DFT results

Within TPSS, the (110) surface plane of niobium phosphide [I41md] (3.5 Å thick layer) is found to have a calculated band gap of 0.0 eV. When bulk NbP (non-centrosymmetric tetragonal, I41md) is measured, the band gap is 0 eV (metallic, no gap). ScInGaAlN4 [P2/m] was studied in GW (G0W0 from PBEsol), where its calculated band gap equals 2.6 eV. Within DFT-r2SCAN, TlInBi2 [Pmma] is found to have a calculated band gap of 0.0 eV. beta-LiPb [Pm-3m] was studied in PBE+D3, where its calculated band gap equals 0.0 eV. TaPO5 [C2/m] was studied in DFT-HSE06, where its calculated band gap equals 5.7 eV. Ga2Al3Sb5 [Imm2] was studied in HSEsol, where its calculated band gap equals 1.4 eV. Zn4TeSe3 [P-43m] was studied in PBE0@PBE, where its calculated band gap equals 2.6 eV. The (11-20) surface plane of Ti2NP [R-3m] (4.8 Å thick layer) was studied in DFT-PBE, where its calculated band gap equals 0.0 eV. An atomically thin sheet of 1T-tantalum disulfide (4L) was studied in PBE+D3(BJ), where its calculated band gap equals 0.0 eV. Within DFT-PBEsol, the (010) surface plane of Zn2NCl [Pna21] (10.9 Å thick layer) is found to have a calculated band gap of 2.1 eV. Experimentally, bulk Zn2NCl (Pna21) has a band gap of 3.21 eV. Within DFT-PBEsol, CsScBr3 [Pm-3m] is found to have a calculated band gap of 0.0 eV. Within HSEsol, an atomically thin sheet of GeBiSbTe4 [R3m] (2L) is found to have a calculated band gap of 0.7 eV. Experimentally, bulk GeBiSbTe4 (trigonal, R-3m) has a band gap of 0.2 eV.